Computed values

cubic Rb2SeBr6 (Fm-3m, #225), in the unit cell of Rb2SeCl6 / HSEsol / theoretical direct band gap: 2.552 eV / orientationally averaged effective hole mass (harmonic average): 1.066 m_0
orthorhombic Ti6CrSb2 (Amm2, #38), under 3 GPa pressure / r2SCAN-L (remark: doubtful: the average over energy may be far from the value at the Fermi level itself, and can even change the other way) / average DOS within approximately ±0.2 eV of the Fermi level: 1.061 states/eV per atom
hexagonal barium difluoride (P63/mmc, #194), under 12 GPa pressure / LDA / CBM effective mass: 0.49 m_0
cubic BaSrYFeO6 (F-43m, #216) / r2SCAN / magnetic moment per atom: 0.30 Bohr magnetons per atom
tetragonal GeSi2C2Sn (I-4m2, #119) / OFR2 / average DOS within approximately ±0.2 eV of the Fermi level: 0.151 states/eV per atom
triclinic In4ZrTe4 (P-1, #2), ε_[001] = +1%, uniaxial / N12 / volume: 30.4 A^3/atom
monoclinic C14H8S2 (P21/c, #14), under 2 GPa pressure / rVV10 / orientationally averaged effective hole mass (harmonic average): 1.871 m_0
cubic MnRhCoGe (F-43m, #216) / r2SCAN / cell parameter a: 5.894 Å / mass density: 9.390 g/cm3 / average nearest-neighbor distance: 2.552 Å [experiment: a = 5.89 Å (LiMgPdSn-type (Y-type) cubic Heusler, 300 K, powder XRD)]
trigonal Pt2Ti3Si4 (P3m1, #156) / mBEEF / volume: 16.3 A^3/atom
crystalline borazine (BNH2), under 1 GPa pressure / r2SCAN+D3(BJ) (remark: without LO-TO splitting) / highest phonon wavenumber at q = 0 (without LO–TO splitting): 3602 cm-1 [experiment: BNH2 (P43212) at ambient pressure: highest zone-centre phonon = 3442 cm⁻¹ (105 K, ATR infrared spectroscopy)]
tetragonal Sc5RhPd4 (P4/mmm, #123) / MACE-MPA-0 (machine-learned potential) (remark: without LO-TO splitting) / highest phonon wavenumber at q = 0 (without LO–TO splitting): 227 cm-1
monoclinic Sb6S2Se2Te5 (C2/m, #12) / r2SCAN+D3(BJ) / enthalpy of formation: -0.19 eV atom⁻¹